Simulation summary

compound & symmetry & functional & volume [Å³ per atom] & measured \\
\hline
hexagonal SrAgBi & #194 & r2SCAN+rVV10 & 29.5 & volume = 29.10 Å³/atom (diffraction) \\